| compound | symmetry | system | measured | theory | remark | result |
|---|---|---|---|---|---|---|
| CuAlCl$_2$Br$_2$ | Cm | -1% uniaxial deformation along [010] | - | PET-OMat-S+D3(BJ) (machine-learned potential) | - | cell volume per atom 22.9 A^3/atom |
| wurtzite MgTe | P63mc | - | density = 3.85 g/cm³ (wurtzite), a = 4.54, c = 7.39 Å (wurtzite, 298 K) | LDA | - | ρ 3.879 g/cc; ⟨d$_{NN}$⟩ 2.763 angstrom; lattice parameter a 4.519 angstrom; lattice parameter c 7.353 angstrom; ⟨d⟩ from the Mg site to its 4 NNs 2.764 angstrom |
| GeS$_2$ | - | freestanding sheet | - | PBEsol | - | E$_{vac}$ − E$_{CBM}$ 4.15 eV |
| MgZnTe$_2$ | P$\bar{4}$m2 | (001) in-plane biaxial strain of +3%, no out-of-plane cell relaxation | - | mBJ | - | calculated direct gap E$_g$,dir 2.439 eV |
| K$_2$As$_2$SnS$_6$ | P$\bar{3}$ | - | - | PBE | - | formation energy -0.60 eV per atom |
| WVS2Se2 | P3m1 | - | - | LDA | - | magnetic moment per atom 0.08 μ_B/atom |
| coloradoite (HgTe) | - | -0.8% uniaxial deformation along [110] | HgTe (zinc blende, F-43m): highest zone-centre phonon = 116 cm⁻¹ (film, 1.5 K, resonant Raman scattering) | MACE-MPA-0 (machine-learned potential) | without LO-TO splitting | maximum zone-center phonon frequency (no LO-TO splitting) 97 cm-1 |
| GeSb$_2$Se$_4$ | - | freestanding sheet | - | HSE06 | doubtful | E$_{vac}$ − E$_{CBM}$ 5.27 eV |
| beta-tin Si | - | +1% (001) biaxial strain | unstrained Si (diamond cubic, Fd-3m): highest zone-centre phonon = 520.4 cm⁻¹ (Raman spectroscopy) | PET-OMAD-S (machine-learned potential) | without LO-TO splitting | maximum zone-center phonon frequency (no LO-TO splitting) 322 cm-1 |
| Ge$_7$Sn | R3 | - | - | SevenNet-l3i5 (machine-learned potential) | - | formation energy 0.10 eV per atom |
| marcasite-type RuAs$_2$ | Pnnm | - | - | r2SCAN | - | m$_h$* (harmonic average over directions) 0.293 m₀ |
| Co2FeCd | P4/mmm | - | - | MACE-MPA-0 (machine-learned potential) | - | single-crystal elastic constant C44 96.48 GPa; ν (Hill average) 0.295; longitudinal acoustic velocity (polycrystalline average) 5.178 km s⁻¹; polycrystalline transverse sound velocity 2.792 km s⁻¹; Θ$_D$ (elastic) 389.2 K |
| WS$_2$ | P6$_3$/mmc | - | band gap = 1.4 eV (2H, bulk, indirect) | MS2 | - | calculated bandgap energy 0.97 eV |
| VSSe | P$\bar{6}$m2 | -1% (0001) biaxial strain | - | PBE+D3(BJ) | - | lattice parameter a 3.184 angstrom; lattice parameter c 11.96 angstrom; ρ 5.125 g/cc; ⟨d$_{NN}$⟩ 2.405 angstrom; shortest bond length from S to its first coordination sphere 2.354 angstrom; distance from S to its farthest first-shell neighbor 2.354 angstrom |
| Bi$_2$Se | P$\bar{3}$m1 | - | - | vdW-DF-cx | - | cell volume per atom 31.2 A^3/atom |
| Pb$_2$SrTi$_3$O$_9$ | Amm2 | - | - | PBEsol+U | - | m$_h$* (harmonic average over directions) 0.728 m₀ |
| Li$_3$La | P4/mmm | - | - | PBE | - | lattice parameter a 4.473 angstrom; lattice parameter c 5.368 angstrom; ρ 2.470 g/cc; ⟨d$_{NN}$⟩ 3.163 angstrom |
| Pb2AlTaO6 | P4/mmm | - | - | rev-vdW-DF2 | - | ρ 9.652 g/cc; ⟨d$_{NN}$⟩ 2.094 angstrom; lattice parameter a 3.967 angstrom; lattice parameter c 7.855 angstrom; ⟨d⟩ from the Al site to its 5 NNs 1.963 angstrom |
| NbTi$_3$C$_4$ | R$\bar{3}$m | -2% (0001) biaxial strain | - | LDA | - | calculated bandgap energy 0.00 eV |
| PdInSn$_2$ | P$\bar{3}$m1 | - | - | WC | - | formation energy -0.29 eV per atom |
| half-Heusler TiNiSi | - | -3.6% (110) biaxial strain | - | rev-vdW-DF2 | - | E$_{strained}$ − E$_{unstrained}$ 42.09 meV per atom; half-trace of the in-plane stress tensor (compression negative) -14.00 GPa |
| Sn$_2$S$_3$Se | - | freestanding sheet, isotropic in-plane strain of +3% | - | PBEsol | - | E$_{strained}$ − E$_{unstrained}$ 17.81 meV per atom; avg. in-plane σ$_{2D}$ (tension > 0) 2.304 N/m |
| hexagonal GaS | - | - | smallest direct gap = 3.05 eV (hexagonal) | PBE+D4 | - | calculated direct gap E$_g$,dir 1.673 eV |
| Ba$_2$YTaO$_6$ | Fm$\bar{3}$m | - | band gap = 4.6 eV (powder, diffuse reflectance) | HSE06@PBE | - | calculated bandgap energy 5.17 eV |